{"formula": "HgS", "sg": "P63mc", "case": "+1% [11-20] uniaxial strain", "observed": "unstrained HgS (P3121): band gap 2.0 eV (red form)", "xc": "PW91", "calculated band-gap energy [eV]": 0.0}
{"formula": "ScAlN2", "sg": "P3m1", "xc": "r2SCAN meta-GGA", "calculated band-gap energy [eV]": 3.6}
{"formula": "InSe", "sg": "I4/mcm", "case": "in the InTe lattice", "observed": "unstrained InSe (γ): band gap 1.25 eV (direct, bulk)", "xc": "HSE06 hybrid DFT", "calculated band-gap energy [eV]": 0.7}
{"formula": "In4Se3S", "sg": "P3m1", "xc": "PBE+D3(BJ)", "calculated band-gap energy [eV]": 0.4}
{"formula": "CoNi2Cu3Sn2", "sg": "Pm", "case": "-3% [100] uniaxial strain", "xc": "DFT (PBEsol)", "calculated band-gap energy [eV]": 0.0}
{"formula": "ScAlO3 perovskite", "sg": "Pnma", "xc": "B3LYP", "calculated band-gap energy [eV]": 6.7}
{"formula": "Nb2O5", "sg": "P2/m", "observed": "band gap 3.1 eV (monoclinic, powder, diffuse reflectance spectroscopy)", "xc": "r²SCAN+rVV10", "calculated band-gap energy [eV]": 2.1}
{"formula": "HfZr3O8", "sg": "I-42m", "xc": "DFT (PBEsol)", "calculated band-gap energy [eV]": 4.1}
{"formula": "Al3SbAs2", "sg": "P3m1", "xc": "B3PW91", "calculated band-gap energy [eV]": 1.7}
{"formula": "BiTeCl", "case": "sheet, uniaxial strain of +1.6% parallel to the shortest primitive vector", "xc": "SCAN", "calculated band-gap energy [eV]": 1.9}
{"formula": "Au3In3N2As2", "sg": "P4mm", "xc": "DFT (PBE)", "calculated band-gap energy [eV]": 0.0}
{"formula": "BaPbHf2O6", "sg": "P4/mmm", "case": "-2% biaxial strain parallel to (001)", "xc": "PBE0@PBE", "calculated band-gap energy [eV]": 5.6}
{"formula": "Ga2AlN3", "sg": "Cc", "case": "-3% biaxial strain parallel to (001)", "observed": "Ga2AlN3 (alloy, P63mc): band gap 4.09 eV (film, photoluminescence peak)", "xc": "r2SCAN meta-GGA", "calculated band-gap energy [eV]": 3.1}
{"formula": "MnFeCoSn", "sg": "F-43m", "case": "-2.25% [110] uniaxial strain", "xc": "DFT-LDA", "calculated band-gap energy [eV]": 0.0}
{"formula": "enargite Cu3AsS4", "observed": "band gap 1.24 eV", "xc": "SCAN", "calculated band-gap energy [eV]": 0.0}
{"formula": "Sr2SnTiO6", "sg": "Pmm2", "xc": "HSEsol", "calculated band-gap energy [eV]": 3.8}
{"formula": "rutile SnO2", "case": "-1% biaxial strain parallel to (001)", "observed": "SnO2 (P42/mnm): band gap 3.7 eV (n-type)", "xc": "GW (G0W0 from PBE)", "calculated band-gap energy [eV]": 1.9}
{"formula": "BaSrO2", "sg": "P4/mmm", "case": "P = 12 GPa", "xc": "GW (G0W0 from PBE)", "calculated band-gap energy [eV]": 3.1}
{"formula": "SrCaO2", "sg": "P-6m2", "case": "+2% uniaxial strain along [1-100], other dimensions held", "xc": "PBE0@PBE", "calculated band-gap energy [eV]": 5.5}
{"formula": "FeNiP2Br2", "sg": "Pm", "case": "-3.6% biaxial strain in (001), no Poisson relaxation", "xc": "DFT (PBEsol)", "calculated band-gap energy [eV]": 0.0}
{"formula": "LiTi3O4", "sg": "Cmmm", "case": "P = 5 GPa", "xc": "PBE+U", "calculated band-gap energy [eV]": 0.0}
{"formula": "Pb2ZrTiO6", "sg": "P4mm", "xc": "DFT (PBE)", "calculated band-gap energy [eV]": 1.8}
{"formula": "AlB7As8", "sg": "P-6m2", "xc": "HSE06@PBE", "calculated band-gap energy [eV]": 0.9}
{"formula": "GaAlPSb", "sg": "R3m", "xc": "r²SCAN+rVV10", "calculated band-gap energy [eV]": 0.0}
{"formula": "Ru2Co", "sg": "P-3m1", "xc": "vdW-DF-cx", "calculated band-gap energy [eV]": 0.0}
{"formula": "PbGeP2", "sg": "R3m", "case": "P = 6 GPa", "xc": "r2SCAN meta-GGA", "calculated band-gap energy [eV]": 0.0}
{"formula": "AgAlSb4O12", "sg": "P2/m", "xc": "DFT (PBE)", "calculated band-gap energy [eV]": 0.0}
{"formula": "Al2PAs", "sg": "P-4m2", "xc": "HSE06@PBE", "calculated band-gap energy [eV]": 1.9}
{"formula": "Ga2Sb3N4As", "sg": "Imm2", "xc": "rVV10", "calculated band-gap energy [eV]": 0.0}
{"formula": "Ag3BO3", "sg": "R-3c", "xc": "HSE06@PBE", "calculated band-gap energy [eV]": 2.1}
{"formula": "chalcopyrite CdSiAs2", "sg": "I-42d", "observed": "band gap 1.51 eV (chalcopyrite)", "xc": "DFT-LDA", "calculated band-gap energy [eV]": 0.4}
{"formula": "Pb2SSe", "sg": "Pmm2", "observed": "PbS0.5Se0.5 (alloy, Fm-3m): band gap 0.33 eV (300 K)", "xc": "DFT (PBEsol)", "remark": "doubtful: the gap is so narrow that the bands may be crossed or inverted", "calculated band-gap energy [eV]": 0.1}